GGA-PBEsol predicts that T2-MgAl₂C₂ (ε_[112̄0] = -1%, uniaxial) has an isotropic shear modulus μ (Hill approximation) of 96.27 GPa, an isotropic Young's modulus in the Voigt–Reuss–Hill (VRH) scheme of 235.3 GPa, a strain energy of 0.956 meV atom⁻¹, a uniaxial normal stress (compression negative) of -2.587 GPa and a Voigt-Reuss-Hill Poisson ratio ν_VRH of 0.222.
PET-OMAD-S (machine-learned potential) gives Sr₄SeO₃ (#221) an isotropic shear modulus μ (Hill approximation) of 44.79 GPa, an isotropic Young's modulus in the Voigt–Reuss–Hill (VRH) scheme of 109.1 GPa, an ω_max(Γ) of the simulation cell of 286.1 cm⁻¹, a Voigt-Reuss-Hill Poisson ratio ν_VRH of 0.218, a longitudinal sound speed in the polycrystalline material of 5.101 km s⁻¹ and a polycrystalline transverse sound velocity of 3.065 km s⁻¹.
GGA-PBEsol gives AlBP₂ (#115) an isotropic shear modulus μ (Hill approximation) of 74.87 GPa, an isotropic Young's modulus in the Voigt–Reuss–Hill (VRH) scheme of 184.7 GPa, a second-order elastic constant C11 of 224.4 GPa, a second-order elastic constant C12 of 32.03 GPa and a second-order elastic constant C13 of 74.20 GPa.
DFT-LDA predicts that B1 calcium oxide has an isotropic shear modulus μ (Hill approximation) of 86.99 GPa, an isotropic Young's modulus in the Voigt–Reuss–Hill (VRH) scheme of 213.1 GPa, a second-order elastic constant C11 of 261.2 GPa, a second-order elastic constant C12 of 63.16 GPa, a second-order elastic constant C44 of 79.79 GPa and a Voigt-Reuss-Hill Poisson ratio ν_VRH of 0.225. As measured, it has a shear modulus of 80.59 GPa (lime, 298 K), a Young's modulus of 181 GPa (polycrystal, 273 K), a C11 of 226.2 GPa (298 K, quoted from Dragoo and Spain), a C12 of 58.1 GPa (Brillouin scattering), a C44 of 81 GPa (single crystal, single-crystal ultrasonics) and a Poisson's ratio of 0.212 (rock salt, 298 K, Hill average of single-crystal constants, ultrasonic pulse).
PET-OMat-S (machine-learned potential) gives HfPtSi (#216) an isotropic shear modulus μ (Hill approximation) of 74.35 GPa, an isotropic Young's modulus in the Voigt–Reuss–Hill (VRH) scheme of 195.8 GPa, a second-order elastic constant C11 of 261.2 GPa, a second-order elastic constant C12 of 136.4 GPa, a second-order elastic constant C44 of 83.59 GPa and a Voigt-Reuss-Hill Poisson ratio ν_VRH of 0.317.
PET-OMAD-S (machine-learned potential) gives Co₂ScSi₂ (#139) an isotropic shear modulus μ (Hill approximation) of 94.52 GPa, an isotropic Young's modulus in the Voigt–Reuss–Hill (VRH) scheme of 237.4 GPa, a second-order elastic constant C11 of 261.8 GPa, a second-order elastic constant C12 of 111.8 GPa, a second-order elastic constant C13 of 107.2 GPa and a second-order elastic constant C33 of 284.4 GPa.
GGA-PBEsol gives scheelite-type barium molybdate (#88) an isotropic shear modulus μ (Hill approximation) of 25.20 GPa, an isotropic Young's modulus in the Voigt–Reuss–Hill (VRH) scheme of 66.75 GPa, a second-order elastic constant C11 of 97.38 GPa, a second-order elastic constant C12 of 57.59 GPa and a second-order elastic constant C13 of 45.35 GPa.
GGA-PBEsol predicts that HgZnSeTe (R3m) has an isotropic shear modulus μ (Hill approximation) of 16.97 GPa, an isotropic Young's modulus in the Voigt–Reuss–Hill (VRH) scheme of 45.58 GPa, a second-order elastic constant C11 of 70.80 GPa, a second-order elastic constant C12 of 34.46 GPa, a second-order elastic constant C13 of 34.69 GPa and a second-order elastic constant C33 of 88.84 GPa.
PET-OMAD-S (machine-learned potential) gives NbTiMo₂ (#225) an isotropic shear modulus μ (Hill approximation) of 35.23 GPa, an isotropic Young's modulus in the Voigt–Reuss–Hill (VRH) scheme of 99.20 GPa, a second-order elastic constant C11 of 260.6 GPa, a second-order elastic constant C12 of 139.1 GPa, a second-order elastic constant C44 of 24.05 GPa and a Voigt-Reuss-Hill Poisson ratio ν_VRH of 0.408.
PET-OMAD-S (machine-learned potential) gives K₃AgBr₄ (#221) an isotropic shear modulus μ (Hill approximation) of 8.45 GPa, an isotropic Young's modulus in the Voigt–Reuss–Hill (VRH) scheme of 21.76 GPa, an ω_max(Γ) of the simulation cell of 155.1 cm⁻¹, a Voigt-Reuss-Hill Poisson ratio ν_VRH of 0.288, a longitudinal sound speed in the polycrystalline material of 2.800 km s⁻¹ and a polycrystalline transverse sound velocity of 1.528 km s⁻¹.
GGA-PBEsol gives C40 chromium disilicide (#180) an isotropic shear modulus μ (Hill approximation) of 167.1 GPa, an isotropic Young's modulus in the Voigt–Reuss–Hill (VRH) scheme of 396.7 GPa, a second-order elastic constant C11 of 434.3 GPa, a second-order elastic constant C12 of 73.72 GPa and a second-order elastic constant C13 of 111.7 GPa. Experiment gives CrSi2 (P6222) a shear modulus of 153.3 GPa (single crystal), a Young's modulus of 354.6 GPa (single crystal), a C11 of 372.2 GPa (single crystal), a C12 of 45.3 GPa (single crystal) and a C13 of 82.6 GPa (single crystal).
PET-OMAD-S (machine-learned potential) gives Sn₃WO₈ (#71) an isotropic shear modulus μ (Hill approximation) of 74.69 GPa, an isotropic Young's modulus in the Voigt–Reuss–Hill (VRH) scheme of 191.4 GPa, an ω_max(Γ) of the simulation cell of 652.8 cm⁻¹, a Voigt-Reuss-Hill Poisson ratio ν_VRH of 0.281, a longitudinal sound speed in the polycrystalline material of 5.717 km s⁻¹ and a polycrystalline transverse sound velocity of 3.153 km s⁻¹.
PET-OMAD-S (machine-learned potential) gives In₄P₃Bi (#121) an isotropic shear modulus μ (Hill approximation) of 25.05 GPa, an isotropic Young's modulus in the Voigt–Reuss–Hill (VRH) scheme of 64.91 GPa, a second-order elastic constant C11 of 74.24 GPa, a second-order elastic constant C12 of 42.57 GPa, a second-order elastic constant C13 of 41.93 GPa and a second-order elastic constant C33 of 74.49 GPa.
MACE-MPA-0 (machine-learned potential) predicts that α-nickel(II) sulfide has an isotropic shear modulus μ (Hill approximation) of 28.49 GPa, an isotropic Young's modulus in the Voigt–Reuss–Hill (VRH) scheme of 79.83 GPa, a second-order elastic constant C11 of 168.6 GPa, a second-order elastic constant C12 of 113.8 GPa, a second-order elastic constant C13 of 103.5 GPa and a second-order elastic constant C33 of 245.9 GPa.
GGA-PBEsol predicts that TiSiC₂ (#156) (ε_[11̄00] = +1%, uniaxial) has an isotropic shear modulus μ (Hill approximation) of 77.30 GPa, an isotropic Young's modulus in the Voigt–Reuss–Hill (VRH) scheme of 202.1 GPa, a strain energy of 0.837 meV atom⁻¹, a uniaxial normal stress (compression negative) of 2.379 GPa, a Voigt-Reuss-Hill Poisson ratio ν_VRH of 0.307 and a longitudinal sound speed in the polycrystalline material of 8.770 km s⁻¹.
GGA-PBEsol gives half-Heusler LiMgP (#216) an isotropic shear modulus μ (Hill approximation) of 43.35 GPa, an isotropic Young's modulus in the Voigt–Reuss–Hill (VRH) scheme of 103.5 GPa, a second-order elastic constant C11 of 113.8 GPa, a second-order elastic constant C12 of 27.45 GPa and a second-order elastic constant C44 of 43.48 GPa.
PET-OMAD-S (machine-learned potential) predicts that antifluorite Rb2Te (Fm-3m) has an isotropic shear modulus μ (Hill approximation) of 5.93 GPa, an isotropic Young's modulus in the Voigt–Reuss–Hill (VRH) scheme of 15.34 GPa, a second-order elastic constant C11 of 21.12 GPa, a second-order elastic constant C12 of 8.04 GPa, a second-order elastic constant C44 of 5.55 GPa and a Voigt-Reuss-Hill Poisson ratio ν_VRH of 0.294.
SevenNet-l3i5 (machine-learned potential) gives NaInF₂ (#166) an isotropic shear modulus μ (Hill approximation) of 11.79 GPa, an isotropic Young's modulus in the Voigt–Reuss–Hill (VRH) scheme of 31.25 GPa, a second-order elastic constant C11 of 36.23 GPa, a second-order elastic constant C12 of 17.57 GPa, a second-order elastic constant C13 of 17.51 GPa and a second-order elastic constant C33 of 124.0 GPa.
GGA-PBEsol gives L12 PdPt₃ an isotropic shear modulus μ (Hill approximation) of 72.49 GPa, an isotropic Young's modulus in the Voigt–Reuss–Hill (VRH) scheme of 199.8 GPa, an ω_max(Γ) of the simulation cell of 213.6 cm⁻¹, an alloy formation energy referenced to the Fm3̄m phases of palladium and platinum of -26.07 meV atom⁻¹, a Voigt-Reuss-Hill Poisson ratio ν_VRH of 0.378 and a longitudinal sound speed in the polycrystalline material of 4.370 km s⁻¹.
GGA-PBEsol predicts that fluorite-type barium fluoride has an isotropic shear modulus μ (Hill approximation) of 26.05 GPa, an isotropic Young's modulus in the Voigt–Reuss–Hill (VRH) scheme of 68.63 GPa, a second-order elastic constant C11 of 96.83 GPa, a second-order elastic constant C12 of 45.42 GPa, a second-order elastic constant C44 of 26.29 GPa and an ω_max(Γ) of the simulation cell of 318.9 cm⁻¹. In the lab, it shows a shear modulus of 25.5 GPa (298 K, Hill average of single-crystal elastic constants, ultrasonic), a Young's modulus of 65.6 GPa (295 K, Hill average of single-crystal elastic constants), a C11 of 91.1 GPa (single crystal, 300 K), a C12 of 41.6 GPa (298 K, adiabatic) and a C44 of 25.68 GPa (single crystal, 298 K).
MACE-MPA-0 (machine-learned potential) predicts that CoAl₅ (#10) has an isotropic shear modulus μ (Hill approximation) of 34.19 GPa, an isotropic Young's modulus in the Voigt–Reuss–Hill (VRH) scheme of 92.37 GPa, a Voigt-Reuss-Hill Poisson ratio ν_VRH of 0.351, a longitudinal sound speed in the polycrystalline material of 6.365 km s⁻¹, a polycrystalline transverse sound velocity of 3.052 km s⁻¹ and a Debye temperature ΘD from the average sound velocity of 417.9 K.
GGA-PBEsol gives hexagonal lithium iodide an isotropic shear modulus μ (Hill approximation) of 4.54 GPa, an isotropic Young's modulus in the Voigt–Reuss–Hill (VRH) scheme of 12.46 GPa, an E − E_rocksalt of 9.84 meV atom⁻¹, a Voigt-Reuss-Hill Poisson ratio ν_VRH of 0.371 and a longitudinal sound speed in the polycrystalline material of 2.518 km s⁻¹. When LiI (Fm-3m) is measured, the longitudinal speed of sound is 2.85 km/s (298 K). When LiI (NaCl structure, Fm-3m) is measured, the Young's modulus is 27.45 GPa (polycrystal, 298 K, Voigt-Reuss-Hill average of single-crystal constants, from single-crystal elastic constants) and the Poisson's ratio is 0.262 (polycrystal, 298 K, Voigt-Reuss-Hill average of single-crystal constants, from single-crystal elastic constants). When LiI (rock salt, Fm-3m) is measured, the shear modulus is 10.89 GPa (single crystal, 295 K, Hill average of single-crystal constants, ultrasonic pulse).
PET-OMat-S (machine-learned potential) gives TaVC (#156) an isotropic shear modulus μ (Hill approximation) of 94.80 GPa, an isotropic Young's modulus in the Voigt–Reuss–Hill (VRH) scheme of 248.8 GPa, a second-order elastic constant C11 of 402.4 GPa, a second-order elastic constant C12 of 122.9 GPa, a second-order elastic constant C13 of 134.9 GPa and a second-order elastic constant C33 of 397.5 GPa.
PET-OMAD-S (machine-learned potential) gives FeSi-type ruthenium monosilicide an isotropic shear modulus μ (Hill approximation) of 90.71 GPa, an isotropic Young's modulus in the Voigt–Reuss–Hill (VRH) scheme of 236.9 GPa, a second-order elastic constant C11 of 285.0 GPa, a second-order elastic constant C12 of 162.4 GPa, a second-order elastic constant C44 of 117.9 GPa and a Voigt-Reuss-Hill Poisson ratio ν_VRH of 0.306.
PET-OMAD-S (machine-learned potential) predicts that NbW₂ (#139) has an isotropic shear modulus μ (Hill approximation) of 90.85 GPa, an isotropic Young's modulus in the Voigt–Reuss–Hill (VRH) scheme of 242.2 GPa, a second-order elastic constant C11 of 373.6 GPa, a second-order elastic constant C12 of 179.5 GPa, a second-order elastic constant C13 of 178.6 GPa and a second-order elastic constant C33 of 354.9 GPa.
GGA-PBEsol predicts that Ga₂NAs (#115) has an isotropic shear modulus μ (Hill approximation) of 48.47 GPa, an isotropic Young's modulus in the Voigt–Reuss–Hill (VRH) scheme of 126.0 GPa, a second-order elastic constant C11 of 158.0 GPa, a second-order elastic constant C12 of 78.77 GPa, a second-order elastic constant C13 of 81.61 GPa and a second-order elastic constant C33 of 146.2 GPa.
GGA-PBEsol predicts that zinc-blende InP (F-43m) (-0.75% biaxial strain in the (111) plane) has an isotropic shear modulus μ (Hill approximation) of 31.99 GPa, an isotropic Young's modulus in the Voigt–Reuss–Hill (VRH) scheme of 83.26 GPa, a strain energy of 1.250 meV atom⁻¹, an average in-plane stress (tensile positive) of -1.058 GPa and a Voigt-Reuss-Hill Poisson ratio ν_VRH of 0.301. Measurements on unstrained InP (F-43m) find a shear modulus of 34.3 GPa (isotropic average of measured elastic constants), a Young's modulus of 86 GPa and a Poisson's ratio of 0.36.
PET-OMAD-S (machine-learned potential) gives B2 BePd (Pm-3m) an isotropic shear modulus μ (Hill approximation) of 66.62 GPa, an isotropic Young's modulus in the Voigt–Reuss–Hill (VRH) scheme of 177.3 GPa, a second-order elastic constant C11 of 238.9 GPa, a second-order elastic constant C12 of 142.2 GPa, a second-order elastic constant C44 of 82.56 GPa and a Voigt-Reuss-Hill Poisson ratio ν_VRH of 0.331.
PET-MAD-S 1.6 (machine-learned potential) gives Hf3CN2 (P-3m1) an isotropic shear modulus μ (Hill approximation) of 149.9 GPa, an isotropic Young's modulus in the Voigt–Reuss–Hill (VRH) scheme of 366.0 GPa, a second-order elastic constant C11 of 411.0 GPa, a second-order elastic constant C12 of 108.9 GPa, a second-order elastic constant C13 of 137.9 GPa and a second-order elastic constant C33 of 371.9 GPa.
PET-OMAD-S (machine-learned potential) gives NbP (P-6m2) an isotropic shear modulus μ (Hill approximation) of 101.1 GPa, an isotropic Young's modulus in the Voigt–Reuss–Hill (VRH) scheme of 254.4 GPa, a second-order elastic constant C11 of 240.7 GPa, a second-order elastic constant C12 of 106.0 GPa, a second-order elastic constant C13 of 144.5 GPa and a second-order elastic constant C33 of 355.1 GPa.
PET-OMAD-S (machine-learned potential) gives Co4HfZrSi4 (Cmmm) an isotropic shear modulus μ (Hill approximation) of 104.8 GPa, an isotropic Young's modulus in the Voigt–Reuss–Hill (VRH) scheme of 264.6 GPa, an ω_max(Γ) of the simulation cell of 517.1 cm⁻¹, an energy of mixing ΔE_mix (reference states: Co₂HfSi₂ and Co₂ZrSi₂, both in space group I4/mmm) of 0.169 meV atom⁻¹, a Voigt-Reuss-Hill Poisson ratio ν_VRH of 0.262 and a longitudinal sound speed in the polycrystalline material of 6.433 km s⁻¹.
GGA-PBEsol predicts that ordered Zn₀.₂₅Cd₀.₇₅S (#215) has an isotropic shear modulus μ (Hill approximation) of 20.84 GPa, an isotropic Young's modulus in the Voigt–Reuss–Hill (VRH) scheme of 56.56 GPa, an ω_max(Γ) of the simulation cell of 298.1 cm⁻¹, an energy of mixing ΔE_mix (reference states: ZnS and CdS, both in space group F4̄3m) of 9.951 meV atom⁻¹, a Voigt-Reuss-Hill Poisson ratio ν_VRH of 0.357 and a longitudinal sound speed in the polycrystalline material of 4.448 km s⁻¹.